Mn4FeAl2O (P-3m1) by SevenNet-l3i5 (machine-learned potential) (remark: doubtful: it relaxed to a cell whose proportions differ from the given one's by over 8%) → bulk modulus 156 GPa
trigonal Ti<sub>2</sub>Zr<sub>2</sub>S<sub>7</sub>Se (P3m1, #156) by PET-OMat-S+D3(BJ) (machine-learned potential) → bulk modulus 42 GPa
cubic HfPdCuIn (F-43m, #216) by DFT-PBEsol → bulk modulus 152 GPa
rhombohedral Sc<sub>2</sub>InTe (R-3m, #166) by DFT-HSE06 → bulk modulus 65 GPa
rhombohedral ZrTiPt<sub>2</sub>Si<sub>2</sub> (R3m, #160) by SevenNet-0+D3(BJ) (machine-learned potential) → bulk modulus 169 GPa
orthorhombic SrIrIn (Pnma, #62) by MACE-MPA-0 (machine-learned potential) → bulk modulus 64 GPa
orthorhombic Fe<sub>5</sub>Ga (Cmmm, #65) by MACE-MPA-0 (machine-learned potential) → bulk modulus 174 GPa
orthorhombic CaLaAlSn (Amm2, #38), in the CaLaGaSn lattice by PET-MAD-S 1.6 (machine-learned potential) → bulk modulus 54 GPa
trigonal Hf<sub>2</sub>TaNbS<sub>8</sub> (P3m1, #156) by r2SCAN+rVV10 → bulk modulus 42 GPa
orthorhombic AlCo (Pnma, #62) by DFT-PBEsol → bulk modulus 177 GPa [observed: AlCo (Pm-3m): bulk modulus = 162 GPa]
tetragonal LuAg<sub>4</sub> (I4/m, #87) by DFT-r2SCAN → bulk modulus 98 GPa
Ga5P4As (R-3m) by MACE-MPA-0 (machine-learned potential) → bulk modulus 86 GPa
trigonal Mn<sub>2</sub>Co<sub>3</sub>In (P-3m1, #164) by MACE-MPA-0 (machine-learned potential) → bulk modulus 154 GPa
rhombohedral Ni<sub>2</sub>CuAl<sub>4</sub> (R-3m, #166) by MACE-MPA-0 (machine-learned potential) → bulk modulus 89 GPa
tetragonal CrRh<sub>6</sub>Pt (P4/mmm, #123) by DFT-PBEsol → bulk modulus 283 GPa
hexagonal Li<sub>6</sub>AsSb (P-6m2, #187) by DFT-PBEsol → bulk modulus 32 GPa
NbMnFe (Imma) by PET-OMat-S (machine-learned potential) → bulk modulus 170 GPa
MnPtGe (P63/mmc) by SevenNet-l3i5 (machine-learned potential) → bulk modulus 108 GPa
rhombohedral Ce<sub>2</sub>Rh<sub>3</sub>Al (R-3m, #166) by MACE-MPA-0 (machine-learned potential) → bulk modulus 124 GPa
Ta7Ni (I4/mmm) by PET-OMat-S (machine-learned potential) → bulk modulus 191 GPa
orthorhombic Fe<sub>6</sub>Pt<sub>5</sub>Ni (Immm, #71) by DFT-PBEsol → bulk modulus 230 GPa
orthorhombic SiTe (Cmc2<sub>1</sub>, #36), Cmc2₁ starting structure by BEEF-vdW → bulk modulus 18 GPa
orthorhombic CaYCo<sub>2</sub>Si (Imm2, #44) by DFT-HSE06 → bulk modulus 80 GPa
trigonal Sn<sub>2</sub>TeSe<sub>6</sub> (P-31m, #162), in the Sn<sub>2</sub>TeS<sub>6</sub> lattice by r2SCAN+D3(BJ) → bulk modulus 61 GPa